As measured, ErMnO3 (P63cm) has a volume of 12.32 Å³/atom (293 K, diffraction).
Q: What does r2SCAN+U give for ErMnO3 [Pnma]?
A: The volume is 11.1 Å³ per atom.

Q: What does r²SCAN give for Ga3Fe3Mn2 [#47]?
A: The states at the Fermi level per eV per atom of its element (Mn 3d) is 0.64, the states at the Fermi level per eV per atom of its element (Fe 3d) is 0.58, the states at the Fermi level per eV per atom of its element (Ga 4s) is 0.034 and the states at the Fermi level per eV per atom of its element (Ga 4p) is 0.23.

Q: What does r²SCAN give for Zn2Rh2Sr [#139]?
A: The bulk over shear modulus is 3.44, the longitudinal sound speed is 4.11 km/s, the transverse sound speed is 1.88 km/s, the mean sound speed is 2.12 km/s, the Debye temperature is 237 K and the minimum lattice thermal conductivity is 0.62 W/(m K).

Q: What does r²SCAN give for Mo2ZrB4 [#71]?
A: The electrons per atom (filled shells, Zr 4d) is 3.1, the band centre from the Fermi level (filled shells, Zr 4d) is -4.23 eV, the electrons per atom (filled shells, Mo 4d) is 5.1, the band centre from the Fermi level (filled shells, Mo 4d) is -3.66 eV, the electrons per atom (filled shells, B 2p) is 2.5 and the band centre from the Fermi level (filled shells, B 2p) is -5.14 eV.